PET-OMAD-S (machine-learned potential) run on AuCu₅Sn₄Bi₂ in Cm, monoclinic finished: heat of formation = -0.03 eV atom⁻¹
r2SCAN run on NaNbO3 in R3c finished: calculated band gap Eg = 3.13 eV; vs experiment: NaNbO3 (Pbcm): band gap = 3.28 eV (approximate)
r²SCAN+D3(BJ) run on In₃P₂As in Imm2, orthorhombic finished: CBM effective mass = 0.05 m_e
PBE run on NbOTe in Cmmm finished: mean atomic volume = 18.9 Å^3/atom
SevenNet-0 (machine-learned potential) run on CrZrCN in R3m, rhombohedral, -1.5% biaxial strain in the (0001) plane, other dimensions held (remark: not the ground state) finished: elastic strain energy = 7.234 meV atom⁻¹, mean in-plane stress (negative in compression) = -7.230 GPa
rigid-ion Morse (force field) run on ordered CaZr₀.₅Ti₀.₅O₃ in P4/mmm, tetragonal finished: Voigt–Reuss–Hill shear modulus = 97.99 GPa, Hill Young's modulus EH = 248.8 GPa, elastic constant C11 = 311.7 GPa, elastic constant C12 = 140.0 GPa, elastic constant C13 = 87.21 GPa, elastic constant C33 = 368.4 GPa
PBE+D3(BJ) run on Hf₂ZrS₆ in P3̄m1, trigonal, +1.5% uniaxial strain along [1-100] finished: lowest optical phonon frequency at Γ (imaginary shown as negative) = 21.56 1/cm, average high-frequency dielectric constant = 9.221, polarization-averaged long-wavelength refractive index = 3.037
WC run on Hg₂Zn₅S₆Se in R3m, rhombohedral, -2.25% biaxial strain in the (0001) plane finished: elastic strain energy = 7.807 meV atom⁻¹, mean in-plane stress (negative in compression) = -2.679 GPa
rev-vdW-DF2 run on BaFeCO2 in P4/mmm finished: mean density of states in a window of roughly ±0.2 eV centred on EF = 0.368 states/eV per atom, DOS spin polarization near EF = -6.51 %, maximum local spin moment = 2.094 Bohr magnetons
PBE+D3(BJ) run on SnPbO₂ in P4mm, tetragonal, -1.5% biaxial strain in the (001) plane finished: unit-cell parameter a = 3.860 Å, c-axis lattice parameter = 4.937 Å, density = 8.079 g/cc, average nearest-neighbor distance = 2.241 Å, minimum distance from Sn to its nearest neighbors = 2.204 Å, longest Sn bond length in the first coordination shell = 2.204 Å
PBE run on Mn₆AlSn in P6̄m2, hexagonal (remark: not the ground state) finished: density = 7.514 g/cc, average nearest-neighbor distance = 2.533 Å, unit-cell parameter a = 5.350 Å, c-axis lattice parameter = 4.237 Å, average of the 12 shortest interatomic distances from the Al site = 2.663 Å
non-SCC DFTB (tight binding) run on alpha-quartz SiO2 in P3221, +0.8% biaxial strain in the (0001) plane finished: elastic strain energy = 0.344 meV atom⁻¹, mean in-plane stress (negative in compression) = 0.572 GPa
PET-MAD-S 1.6 (machine-learned potential) run on GeSi₂ in C2/m, monoclinic, -1.5% biaxial strain in the (001) plane finished: lowest optical phonon frequency at Γ (imaginary shown as negative) = 108.9 1/cm
PET-OMat-S (machine-learned potential) run on W₂CoSi in F4̄3m, cubic finished: bulk modulus K = 243 GPa
PBEsol run on ordered Sc₀.₇₅In₀.₂₅N in R3̄m, rhombohedral finished: heat of formation = -1.48 eV atom⁻¹
r2SCAN run on Mg₂TiSiO₆ in R3, rhombohedral (remark: doubtful: it includes the strain energy of another functional's geometry) finished: heat of formation = -3.11 eV atom⁻¹
r2SCAN run on ordered NaAuTe₀.₅Se₀.₅ in P4mm, tetragonal, at 0.5 GPa finished: mean atomic volume = 23.0 Å^3/atom
PBE run on Mg₃Zn₃TeS₂Se₃ in P31m, trigonal finished: hole effective mass (harmonic mean over directions) = 0.372 m_e, Voigt–Reuss–Hill shear modulus = 19.89 GPa, Hill Young's modulus EH = 52.75 GPa, elastic constant C11 = 78.79 GPa, elastic constant C12 = 38.93 GPa
WC run on alpha-CuInSe₂ finished: mean atomic volume = 24.9 Å^3/atom; vs experiment: volume = 24.26 Å³/atom (diffraction)
TASK run on cubic GaAs finished: calculated band gap Eg = 1.63 eV; vs experiment: band gap = 1.4 eV (300 K)
EAM (force field) run on Fe₆CoPt in P4/mmm, tetragonal, +1% biaxial strain in the (001) plane, other dimensions held finished: elastic strain energy = 3.225 meV atom⁻¹, mean in-plane stress (negative in compression) = 4.386 GPa
PBE run on MnTe₂ in Pa3̄, cubic finished: mean atomic volume = 24.8 Å^3/atom; vs experiment: volume = 27.89 Å³/atom (diffraction)
PET-MAD-S 1.6 (machine-learned potential) run on Ta₂NbW₂C₅ in R3̄m, rhombohedral, +3% biaxial strain in the (0001) plane finished: mean atomic volume = 11.2 Å^3/atom
r²SCAN+D3(BJ) run on Hg₂TeO₃ in Pma2, orthorhombic finished: longest O bond length in the first coordination shell = 2.187 Å
GW (G₀W₀@PBEsol) run on Bi₂S₃ in R3̄m, rhombohedral finished: calculated band gap Eg = 0.88 eV; vs experiment: Bi2S3 (orthorhombic, Pnma): band gap = 1.3 eV
GW (G₀W₀@PBE) run on hexagonal BN finished: calculated smallest valence-to-conduction band gap at the same k-point = 5.107 eV; vs experiment: BN (hexagonal (layered), P63/mmc): smallest direct gap = 6.42 eV (film, 300 K, photocurrent excitation spectroscopy)
r2SCAN run on InGa₅N₆ in P3m1, trigonal, -1.5% biaxial strain in the (0001) plane finished: calculated band gap Eg = 1.10 eV
rVV10 run on NiO in Fm-3m (remark: not the ground state) finished: density = 6.487 g/cc, average nearest-neighbor distance = 2.122 Å, unit-cell parameter a = 4.245 Å, average of the 4 shortest interatomic distances from the Ni site = 2.122 Å; vs experiment: density = 6.67 g/cm³ (bunsenite), a = 4.177 Å (fcc)
rev-vdW-DF2 run on Sc₂SeTe₂ in R3̄m, rhombohedral (remark: doubtful) finished: mean density of states in a window of roughly ±0.2 eV centred on EF = 0.077 states/eV per atom
WC run on Mn₂NiAuSb₂ in R3m, rhombohedral finished: mean density of states in a window of roughly ±0.2 eV centred on EF = 0.245 states/eV per atom, DOS spin polarization near EF = 46.63 %, maximum local spin moment = 3.990 Bohr magnetons
PBEsol+D3(BJ) run on In2AlP2As in P3m1 (remark: doubtful: it includes the strain energy of another functional's geometry) finished: heat of formation = -0.22 eV atom⁻¹
PBEsol run on InGaZnO₄ in R3m, rhombohedral finished: heat of formation = -1.73 eV atom⁻¹